Calculated properties

## Sr₂ZrTiO₆ (I4/m), at 6 GPa
r²SCANh results
computed smallest valence-to-conduction band gap at the same k-point: 4.033 eV

## cubic double perovskite Sr₂GaTaO₆
HSE06 results
computed band gap: 5.54 eV

## zhangpeishanite (BaFCl), at 2 GPa
r2SCAN results
mean atomic volume: 22.4 Å3/atom
measured: BaFCl (P4/nmm) at ambient pressure: volume 23.25 Å³/atom (diffraction)

## BaSrTi₂O₆ (Fm3̄m), +3% biaxial strain in the (111) plane
GLLB-SC results
computed band gap: 3.40 eV
measured: Ba0.5Sr0.5TiO3 (alloy, Pm-3m): optical gap 3.05 eV (film, spin-coated at 5500 rpm on Si(100), annealed 850 C, reflectance Tauc plot)